r2SCAN run on RbK2Cu3As2 in R-3m finished: calculated least direct gap = 1.43 eV, calculated band gap with spin-orbit coupling = 1.40 eV
HSE06 run on SrLiP in P63/mmc, no. 194 finished: calculated least direct gap = 2.17 eV
HSE06 run on ordered CuBSe0.5S1.5 in C2, no. 5 finished: calculated least direct gap = 2.57 eV
HSE06 run on HgSO4·H2O in Pna21, no. 33 finished: calculated least direct gap = 3.84 eV
HSE06 run on Ti2Fe4O9 in P1, no. 1 finished: calculated least direct gap = 1.16 eV
HSE06 run on CaAl2Si2-type Mg2BaAs2 in P-3m1, no. 164 finished: calculated least direct gap = 2.21 eV, calculated band gap with spin-orbit coupling = 1.57 eV
r2SCAN+U run on Mo2Ca3O7 in Cc, no. 9 finished: calculated least direct gap = 1.50 eV
HSE06 run on chalcopyrite-type CuPN2 finished: calculated least direct gap = 3.72 eV, density = 5.30 g/cm³, energy above competing phases = -13 meV/atom
HSE06 run on WMgSr2O6 in I4/m, no. 87 finished: calculated least direct gap = 4.50 eV; vs experimental value: optical gap 3.6 eV (at room temperature, from the onset of optical absorption)
HSE06 run on chalcopyrite GaCuS2 finished: calculated least direct gap = 2.15 eV, calculated band gap with spin-orbit coupling = 2.14 eV, density = 4.32 g/cm³, energy above competing phases = -103 meV/atom; vs experimental value: band gap 2.43 eV (chalcopyrite, 300 K), band gap 2.5 eV (chalcopyrite), density 4.35 g/cm³ (gallite, calculated from X-ray cell)
HSE06 run on Ba4OF6 in P-42m, no. 111 finished: calculated least direct gap = 3.82 eV
HSE06 run on Ca2SbF in Pmmn, no. 59 finished: calculated least direct gap = 1.57 eV
HSE06 run on Gd2O2Te in I4/mmm, no. 139 finished: calculated least direct gap = 2.33 eV
HSE06 run on ordered Ga0.75Al0.25N in Pmn21, no. 31 finished: calculated least direct gap = 3.82 eV; vs experimental value: Ga0.75Al0.25N (alloy, P63mc): band gap 3.95 eV (film, 106 nm, 300 K, spectroscopic ellipsometry)
HSE06 run on Sc2ZnO4 spinel finished: calculated least direct gap = 4.88 eV
HSE06 run on Pt2CoK2S4 in C2/m, no. 12 finished: calculated least direct gap = 2.12 eV, density = 5.09 g/cm³, energy above competing phases = 59 meV/atom
HSE06 run on InBaF5 in C2/c, no. 15 finished: calculated least direct gap = 6.84 eV
HSE06 run on AuYS2 in P63/mmc, no. 194 finished: calculated least direct gap = 3.18 eV, calculated band gap with spin-orbit coupling = 2.54 eV, density = 5.40 g/cm³, energy above competing phases = 26 meV/atom
HSE06 run on LiBC in P63/mmc, no. 194 finished: calculated least direct gap = 1.95 eV, density = 2.19 g/cm³, energy above competing phases = -96 meV/atom
HSE06 run on Rb2Sb2Te5 in P-1, no. 2 finished: calculated least direct gap = 1.03 eV
HSE06 run on Mn4SrO8 in P21/c, no. 14 finished: calculated least direct gap = 2.66 eV
HSE06 run on P2Cl4 in P-1 finished: calculated least direct gap = 3.50 eV
HSE06 run on Al2Ba3N4 in Pnna, no. 52 finished: calculated least direct gap = 2.69 eV
HSE06 run on AlInCdTe4 in I-4, no. 82 finished: calculated least direct gap = 2.15 eV